First-principles data

With DFT-r2SCAN, we obtain for the (100) facet of InHf₆N₃ (P2₁/m, #11) a surface energy of 1.54 J/m2.
With r2SCAN+D4, we obtain for the (101̄4) facet of Ge₃Te₄ (R3̄m, #166) (remark: perhaps lowered by a distortion) a surface energy of 0.31 J/m2.
Calculations on the (110) facet of Sr₂GeS₄ (Ama2, #40) with DFT-r2SCAN yield a surface energy of 0.42 J/m2.
With the study of doping limits (r2SCAN, against HSE06's band edges), we obtain for AgAsO₂ (C2, #5) a n-type doping limit below the conduction-band bottom of 1.95 eV and a p-type doping limit above the valence-band top of 0.26 eV.
Calculations on Ga₄Cr₂O₉ (P3̄c1, #165) with r2SCAN+U yield a density of 6.02 g/cm³.
With r2SCAN+rVV10, we obtain for a neutral Bi monovacancy in MgSnBi₂ (I4̄2d, #122) a change of the net moment by a vacancy of 0.00 μB.
With DFT-r2SCAN, we obtain for the (101̄1) facet of Chevrel phase InMo₆Se₈ (R3̄, #148) a work function of 4.88 eV.
Calculations on LaAg4In3(SeO4)8 (C2/m) with DFT-r2SCAN yield a formation energy of -0.99 eV/atom.
With DFT-r2SCAN, we obtain for Sr24MnIr7O48 (P-1) a volume of 14.0 Å³/atom.
With r2SCAN+U, we obtain for Ni₃TeO₆ (nickel orthotellurate) (R3, #146) a largest atomic moment of 1.70 μB, a magnetisation of 0.00 T and a lead of parallel spins over the best other order of -10.6 meV per magnetic atom. In experiments on it, the ordered moment is 1.93 μB (for Ni, taken as equal on the three Ni sites, at 1.5 K, by neutron diffraction, on a powder).
Calculations on Mg₆NiO₈ (Fm3̄m, #225) with DFT-r2SCAN yield a shear modulus of 116 GPa and a Young's modulus of 279 GPa.
With DFT-r2SCAN, we obtain for a dilute H solute in HfTi4N6 (Cmcm) a heat of solution of H on N's site of 1.60 eV, a heat of solution of H on N's site at saturation of 2.05 eV and a change of volume by one atom of H on N's site of -0.7 Å³.
With DFT-r2SCAN, we obtain for Dy4GeSe3 (I4/mmm) a formation energy of -1.89 eV/atom.
With derived from HSE06, and from the study of self-trapping (r2SCAN, with the carrier's self-interaction removed), with any spin-orbit correction, we obtain for Pb₂O₃ (lead sesquioxide) (P2₁/c, #14) a calculated band gap, with any spin-orbit shift, less the depth of the self-trapped electron's level of 1.28 eV.
Calculations on TlPaO₃ (Pm3̄m, #221) with r2SCAN, without spin-orbit coupling, over all directions yield an electron effective mass of 2.60 m_e.
Calculations on the (111) surface of SrTi7Al24 (P4/mmm) with DFT-r2SCAN yield a surface energy of 1.29 J/m2.
With r2SCAN+rVV10, we obtain for K₃Ir₂Zn₇ (I4/mmm, #139) a magnetic moment of 0.00 μB/atom.
Calculations on Mg₃Al₄Mo(HPO₄)₄(PO₄)₄·8H₂O (P1, #1) with PBE0 (remark: the magnetic order is undecided) yield a magnetic moment of 0.03 μB/atom.
Calculations on Na4Ti5O12 (P-3) with the study of doping limits (r2SCAN, against HSE06's band edges) yield a n-type doping limit below the conduction-band bottom of 0.07 eV and a p-type doping limit above the valence-band top of 1.75 eV.
With DFT-r2SCAN, we obtain for Mn₃Ni₁₂Sb (Im3̄m, #229) a bulk modulus of 186 GPa.
With DFT-r2SCAN, we obtain for the (150) facet of Ta₇Mo₅ (Cmmm, #65) a surface energy of 3.04 J/m2.
Calculations on Ti₂ZnN MAX phase with DFT-r2SCAN yield a formation energy of -1.15 eV/atom.
With DFT-r2SCAN, we obtain for Ti₈C₃N (P6₃mc, #186) a shear modulus of 87 GPa and a Young's modulus of 223 GPa.
Calculations on Fe₇GaAl₄ (P4/mmm, #123) with DFT-r2SCAN yield a volume of 12.4 Å³/atom.